We ran r2SCAN+rVV10 on monoclinic Ga1 In1 S6 Sc2 (space group Cm, No. 8) (ε_biax = +2% in the (001) plane, all other strains zero) and found that its theoretical minimum direct band gap is 2.126 eV.

We ran DFT (PBE) on hexagonal Sc2 Se1 Te2 (space group P-6m2, No. 187) ((0001) in-plane biaxial strain of -2%) and found that its E(ε) − E(0) is 10.66 meV/atom and its half-trace of the in-plane stress tensor (compression negative) is -2.921 GPa.

We ran HSE06 hybrid DFT on SnSi2 (space group Imm2) and found that its theoretical minimum direct band gap is 1.266 eV.

We ran r2SCAN meta-GGA on orthorhombic Ga4 Na9 (space group Cmcm, No. 63) (at a pressure of 1 GPa) (remark: doubtful) and found that its DOS near EF (about ±0.4 eV) is 0.365 states/eV per atom.

When orthorhombic Si4 Ta1 W1 Zr2 (space group Pmmm, No. 47) is calculated with PET-OMAD-S (machine-learned potential) (remark: without LO-TO splitting), the highest Γ-point phonon frequency is 371 1/cm.

When Rb2CdHfSe4 (space group P-6m2) (-0.75% biaxial strain in the (0001) plane) is calculated with DFT (PBE), the E(ε) − E(0) is 0.861 meV/atom and the half-trace of the in-plane stress tensor (compression negative) is -0.486 GPa.

We ran r2SCAN meta-GGA on tetragonal Ge2 Hf1 O6 Ti1 (space group I4mm, No. 107) and found that its lowest q = 0 optical phonon frequency ν_opt (minus sign if imaginary) is -218.2 1/cm.

We ran DFT-LDA on tetragonal Fe1 Ni9 Pt2 (space group P4/mmm, No. 123) and found that its DOS near EF (about ±0.4 eV) is 1.401 states/eV per atom, its spin polarization P close to the Fermi level is -45.41 % and its maximum site-projected spin moment is 2.798 μ_B.

When trigonal B2 In1 N2 Sb1 (space group P3m1, No. 156) is calculated with rev-vdW-DF2, the average volume per atom is 12.2 A^3/atom.

We ran r2SCAN meta-GGA on monoclinic O7 Rb1 Sb1 V2 (space group P2/c, No. 13) and found that its total magnetic moment per atom is 0.18 μ_B/atom.

When orthorhombic Ge7 Pb1 (space group Pmm2, No. 25) is calculated with MACE-MPA-0 (machine-learned potential), the G_VRH is 29.29 GPa and the polycrystalline Young's modulus (Hill) is 75.60 GPa.

When triclinic Bi3 S1 Sb1 Te5 (space group P1, No. 1) ([010]–[100] shear strain: +0.75%) is calculated with PBE+D3(BJ) (remark: doubtful: it relaxed to a cell whose proportions differ from the given one's by over 8%), the E(ε) − E(0) is 0.162 meV/atom and the shear stress is 0.212 GPa.

We ran DFT-LDA on Zn6S3SeTe2 (space group Pmm2) and found that its heat of formation is -0.68 eV per atom.

We ran r2SCAN meta-GGA on K2LiCrF6 (space group Fm-3m) and found that its maximum site-projected spin moment is 2.860 μ_B.

We ran DFT (PBE) on Nd2SbO2 (space group I4/mmm) (+2% biaxial strain in the (110) plane, other dimensions held) and found that its total magnetic moment per atom is 1.24 μ_B/atom.

We ran GW (G₀W₀@PBE) on rhombohedral O3 Pb1 Ti1 (space group R3m, No. 160) (-1% uniaxial deformation along [0001]) and found that its theoretical minimum direct band gap is 3.664 eV.

When trigonal C8 Si7 Zr1 (space group P3m1, No. 156) is calculated with GFN1-xTB (tight binding) (remark: without LO-TO splitting), the highest Γ-point phonon frequency is 834 1/cm.

Experimentally, Sb (R-3m) has a highest zone-centre phonon of 150 cm⁻¹ (at room temperature, by Raman spectroscopy, on crystalline antimony of 99.999% purity). When rhombohedral Sb (space group R-3m) (+2.4% biaxial strain in the (0001) plane, other dimensions held) is calculated with DFT (PBEsol) (remark: without LO-TO splitting), the highest Γ-point phonon frequency is 134 1/cm.

We ran DFT-LDA on AuCuSn2 (space group P3m1) and found that its DOS near EF (about ±0.4 eV) is 0.319 states/eV per atom.

When trigonal ordered Mg0.5Zn0.5O (space group P3m1, No. 156) (-1.5% uniaxial deformation along [1-100]) is calculated with rigid-ion Morse (force field), the average volume per atom is 11.8 A^3/atom.

When orthorhombic ordered Ge0.375Si0.625 (space group Amm2, No. 38) (ε_biax = +2% in the (100) plane, all other strains zero) is calculated with HSE06@PBE, the theoretical minimum direct band gap is 1.048 eV.

When orthorhombic Ge1 Si3 Ti2 W2 (space group Pmm2, No. 25) ((010) in-plane biaxial strain of -1%) is calculated with revPBE, the DOS near EF (about ±0.2 eV) is 0.398 states/eV per atom, the E(ε) − E(0) is 2.362 meV/atom and the half-trace of the in-plane stress tensor (compression negative) is -2.683 GPa.

We ran GW (G₀W₀@PBE) on rhombohedral Ga2 In1 P3 (space group R3, No. 146) (at a pressure of 4.5 GPa) and found that its theoretical minimum direct band gap is 1.797 eV.

We ran DFT (PBEsol) on cubic Nb1 O3 Pb1 (space group Pm-3m, No. 221) ((001) in-plane biaxial strain of -3.6%) and found that its average volume per atom is 12.6 A^3/atom.

When Li3Al3N2F6 (space group P-4m2) (at 8 GPa) is calculated with PET-OMAD-S (machine-learned potential), the average volume per atom is 8.5 A^3/atom.

In experiments on unstrained CrCl3 (FeCl3 type, R-3), a = 6 Å. In experiments on unstrained CrCl3 (hexagonal), the density is 2.87 g/cm³ (298 K). When rhombohedral CrCl3 (-2.25% uniaxial deformation along [11-20]) is calculated with r2SCAN+rVV10, the length of lattice vector a is 5.956 Å, the lattice parameter c is 17.30 Å, the crystal density is 3.014 g/cm³, the average nearest-neighbour interatomic distance is 2.336 Å, the minimum first-shell coordination distance d_min of Cl is 2.333 Å and the largest Cl–ligand distance in the first coordination shell is 2.346 Å.

When tetragonal Cu1 K1 N2 Ti1 (space group P-4m2, No. 115) ((001) in-plane biaxial strain of -0.5%) is calculated with DFT (PBEsol), the lowest q = 0 optical phonon frequency ν_opt (minus sign if imaginary) is 92.04 1/cm.

We ran DFT (PBE) on monoclinic C2 Na1 O6 Y1 (space group C2, No. 5) (+1.6% uniaxial deformation along [100]) and found that its hole effective mass mh* harmonically averaged over directions is 3.760 m_0, its E(ε) − E(0) is 0.672 meV/atom and its uniaxial stress (tension positive) is 1.288 GPa.

We ran GW (G₀W₀@LDA) on orthorhombic KNbO3 (-1% uniaxial deformation along [100]) and found that its theoretical minimum direct band gap is 4.829 eV.

When V3Mn3Sn2 (space group P-6m2) is calculated with DFT (PBEsol), the length of lattice vector a is 5.496 Å, the lattice parameter c is 4.307 Å, the crystal density is 8.182 g/cm³, the average nearest-neighbour interatomic distance is 2.532 Å, the minimum first-shell coordination distance d_min of V is 2.440 Å and the largest V–ligand distance in the first coordination shell is 3.055 Å.

When a nanosheet of ordered ReS1.5Se0.5 is calculated with HSE03, the theoretical E_gap is 0.00 eV.

We ran GFN1-xTB (tight binding) on monoclinic ordered Ge0.75Si0.25 (space group Cm, No. 8) and found that its average volume per atom is 23.7 A^3/atom.